DFT results

When Rb2ThBr6 (I4/m, no. 87) is calculated with r²SCAN, the volume per atom is 38.8 Å³/atom. We ran r2SCAN+U on FeVO4 (Cc) and found that its volume per atom is 10.4 Å³/atom. In the lab, FeVO4 (Cmcm) shows a volume of 11.86 Å³/atom (diffraction). When BaEu2SiO5 (I4/mcm, no. 140) is calculated with PBE, the volume per atom is 15.0 Å³/atom. We ran r²SCAN on Cs3TaSe6 (P1, no. 1) and found that its volume per atom is 38.9 Å³/atom. We ran r2SCAN+rVV10 on FeSb2O4 (P4_2/mbc, no. 135) and found that its volume per atom is 15.4 Å³/atom. Experimentally, it has a volume of 15.58 Å³/atom (diffraction). We ran r²SCAN on NpPt15Al4 (Cmmm) and found that its volume per atom is 15.4 Å³/atom. When Ba3Bi2 (P-3m1, no. 164) is calculated with r²SCAN, the volume per atom is 47.0 Å³/atom. When epsilon-Fe5Al8 is calculated with r²SCAN, the volume per atom is 13.2 Å³/atom. When KAlSn5 (Cmc2_1, no. 36) is calculated with PBE, the volume per atom is 32.7 Å³/atom. We ran r2SCAN+rVV10 on LiAgIn2Se4 (I-4, no. 82) and found that its volume per atom is 26.7 Å³/atom. When YPtP (P6_3/mmc, no. 194) is calculated with r²SCAN, the volume per atom is 19.0 Å³/atom. When HgF2 (Cmce, no. 64) is calculated with r²SCAN, the volume per atom is 14.8 Å³/atom. As measured, HgF2 (Fm-3m) has a volume of 14.17 Å³/atom (diffraction). When PbCoIO6 (P312) is calculated with r2SCAN+rVV10, the volume per atom is 13.2 Å³/atom. When NpCoB4 (P4/mmm, no. 123) is calculated with r²SCAN, the volume per atom is 9.9 Å³/atom. We ran r2SCANh on Li5Cu3S4 (P-42m, no. 111) and found that its volume per atom is 14.0 Å³/atom. When LaFe2P2 (I4/mmm, no. 139) is calculated with r²SCAN, the volume per atom is 16.9 Å³/atom.